Crystal; Symmetry; Case; experimental value; Theory; Remark; Result
HfPt2Ag; I4/mmm; -; -; HSE; -; lowest zone-centre optic mode frequency (negative when imaginary) 115.6 cm^-1
AlN; P42/mnm; +1% biaxial strain in the (110) plane; -; PET-MAD-S 1.6+D3(BJ) (machine-learned potential); -; "ΔE vs. the undeformed cell 2.804 meV/atom; average in-plane normal stress (+ tensile, − compressive) 4.183 GPa"
CsZnP; P63/mmc; -; -; HSE; -; lowest zone-centre optic mode frequency (negative when imaginary) 41.19 cm^-1
KTlPdClBr3; Pm; -; -; GGA-PBEsol; doubtful; "average ε_∞ 3.763; long-wavelength refractive index n_∞ averaged over polarisation directions 1.940"
Mg2SSe; R-3m; at 10 GPa; -; HSE; -; computed minimum direct energy gap 4.065 eV
La2TeSeO6F2; P1; -; -; r2SCAN+D4; -; m_h* (harmonic average over directions) 2.261 m₀
zirconium monotelluride; Fm-3m; -; ZrTe (P-6m2): volume 23.68 Å³/atom (diffraction); PET-OMAD-S (machine-learned potential); -; volume per atom 24.3 Å³/atom
Sc2Te; I4/mmm; -; -; PET-OMat-S (machine-learned potential); -; compression modulus 68 GPa